DFT results

BEEF-vdW gives NbCoCu4 in F-43m (+3% biaxial strain in the (001) plane) an energy relative to the unstrained structure of 18.02 meV/atom and an average in-plane stress (σxx + σyy)/2 (tensile > 0) of 7.273 GPa.

HSE12s predicts that NpCo₂Ge₂ in I4/mmm, tetragonal has a magnetization M of 1.45 μ_B/atom.

DFT (r2SCAN) predicts that In₃Ga₃PSb₅ in Pm, monoclinic (uniaxial strain ε = +0.8% along [001]) has an average volume per atom of 30.5 Å3/atom.

HSE06+D3 gives C₁₈H₁₆O₄S₂ in P2₁/c, monoclinic (pressure: 2 GPa) a lattice constant a of 11.65 Å, a length of lattice vector b of 8.314 Å, a c-axis length of 7.508 Å, a theoretical density of 1.669 g/cc, an average nearest-neighbor distance of 1.215 Å and a distance from oxygen to the closest atom in its first coordination shell of 1.348 Å. As measured, C18H16O4S2 (P21/c) has a = 12.164, b = 8.759, c = 7.875 Å (single crystal, 293 K, single-crystal diffraction, on the paper's own axes).